First-principles data

## HfTi2GeO8 (Pm)
PBEsol results
lattice parameter a: 6.067 angstrom
length of lattice vector b: 3.800 angstrom
c-axis lattice parameter: 8.954 angstrom
density ρ: 3.820 g cm⁻³
average nearest-neighbor distance: 1.841 angstrom
angle β between the conventional lattice vectors a and c: 90.02 deg

## ordered Ru2Hf0.5Zr0.5Si2 (P4/mmm)
r²SCAN results
lattice parameter a: 4.077 angstrom
c-axis lattice parameter: 9.278 angstrom
density ρ: 8.468 g cm⁻³
average nearest-neighbor distance: 2.486 angstrom

## CuPd5P2As2 (Fmm2)
PBEsol results
lattice parameter a: 7.683 angstrom
length of lattice vector b: 8.243 angstrom
c-axis lattice parameter: 10.99 angstrom
density ρ: 7.702 g cm⁻³
average nearest-neighbor distance: 2.370 angstrom
shortest bond length from Cu to its first coordination sphere: 2.365 angstrom

## α-silver orthovanadate
PBE+U results
lattice parameter a: 10.50 angstrom
length of lattice vector b: 5.118 angstrom
c-axis lattice parameter: 10.25 angstrom
angle β between the conventional lattice vectors a and c: 116.5 deg
experiment: a = 10.176, b = 4.978, c = 10.214 Å (single crystal, 100 K, single-crystal X-ray diffraction, on the paper's own axes)

## KNaMn4O9 (C2/m)
PBE+U results
lattice parameter a: 17.79 angstrom
length of lattice vector b: 3.835 angstrom
c-axis lattice parameter: 11.64 angstrom
angle β between the conventional lattice vectors a and c: 109.1 deg

## 4H-SnS2 (P63mc)
PBE+D3(BJ) results
lattice parameter a: 3.666 angstrom
c-axis lattice parameter: 11.64 angstrom
density ρ: 4.481 g cm⁻³
average nearest-neighbor distance: 2.582 angstrom
shortest Sn–X distance (X any atom): 2.581 angstrom
experiment: a = 3.647, c = 11.811 Å (4-layer polytype); SnS2 (P-3m1): density = 4.49 g/cm³

## diamond cubic elemental silicon (Fd-3m)
PBE results
lattice parameter a: 5.468 angstrom
density ρ: 2.282 g cm⁻³
average nearest-neighbor distance: 2.368 angstrom
shortest Si–X distance (X any atom): 2.368 angstrom
experiment: a = 5.43 Å (face-centred cubic), density = 2.33 g/cm³ (bulk)

## ordered Mg0.5Cd0.5Al0.5Ga1.5O4 (R3m)
PBEsol results
lattice parameter a: 6.000 angstrom
c-axis lattice parameter: 14.51 angstrom
density ρ: 5.516 g cm⁻³
average nearest-neighbor distance: 1.971 angstrom